Simulation summary

Zn-In-Al compound Zn2InAl2 (space group I4/mmm, #139) | BEEF-vdW | V/N 19.4 Å3/atom
Ge (space group C2/m) | r2SCAN | V/N 19.2 Å3/atom; vs experiment: Ge (Fd-3m): volume 22.63 Å³/atom (298 K, diffraction)
Mg-Zr-Ru-Rh compound MgZrRuRh (space group F-43m, #216) | PBEsol | V/N 15.8 Å3/atom
Ti-Rh-Cu compound TiRhCu (space group I4mm, #107) | PBEsol | V/N 13.5 Å3/atom
Sc-Pt-In compound Sc5PtIn4 (space group P4/mmm, #123) | r2SCAN+SOC | V/N 21.4 Å3/atom
zirconium ruthenium selenide Zr6RuSe2 (space group P-62m, #189) | LDA | V/N 19.0 Å3/atom
copper nickel aluminum telluride Cu2NiAlTe4 (space group I-42m, #121) | PBEsol | V/N 25.0 Å3/atom
Li2PdI6 (space group P-31m) | PET-OMAD-S+D3(BJ) (machine-learned potential) | V/N 28.1 Å3/atom
copper niobium oxide CuNbO3 (space group R-3, #148) | r2SCAN | V/N 11.4 Å3/atom; vs experiment: CuNbO3 (C2/m): volume 13.54 Å³/atom (diffraction)
gallium aluminum telluride GaAlTe3 (space group Cc, #9) | r2SCAN | V/N 32.3 Å3/atom
ordered HfIn0.5Al0.5 (space group P4/mmm, #123) | PET-OMAD-S (machine-learned potential) | V/N 19.7 Å3/atom
nickel oxide NiO (space group P4_2/mmc, #131) | HSE06 | V/N 9.7 Å3/atom; vs experiment: NiO (Fm-3m): volume 9.12 Å³/atom (diffraction)
stannite HgCu2GeTe4 (space group I-42m, #121) | PBEsol | V/N 28.0 Å3/atom
zirconium tin sulfide ZrSnS4 (space group Imma, #74) | MACE-MPA-0 (machine-learned potential) | V/N 24.3 Å3/atom
Ga2In2TeS3 (space group Fmm2, #42) | r2SCAN | V/N 25.8 Å3/atom
hafnium titanium vanadium oxide HfTiV2O8 (space group Pm, #6) | PET-OMat-S (machine-learned potential) | V/N 17.7 Å3/atom
barium scandium bismuth oxide Ba2ScBiO6 (space group R-3, #148) | PBEsol | V/N 14.6 Å3/atom
La-Pt-Ga compound LaPtGa3 (space group Fmm2, #42) | r2SCAN | V/N 20.1 Å3/atom
Pd-Al compound Pd2Al (space group I4/mmm, #139) | PBEsol | V/N 14.1 Å3/atom
Ti-Pt-Cu-Ag compound Ti2Pt6CuAg3 (space group Cm, #8) | HSE06 | V/N 15.3 Å3/atom
titanium molybdenum silicide TiMo2Si6 (space group C222, #21) | PET-OMat-S (machine-learned potential) | V/N 13.7 Å3/atom
Co2CdMgLi4N4 (space group Pm, #6) | r2SCAN+rVV10 (remark: not the ground state) | V/N 10.2 Å3/atom
Sn2Au2Ag2SrBaSe8 (space group P2, #3) | r2SCAN | V/N 28.6 Å3/atom
Hf-Ir compound Hf3Ir (space group Pm-3n, #223) | r2SCAN | V/N 19.0 Å3/atom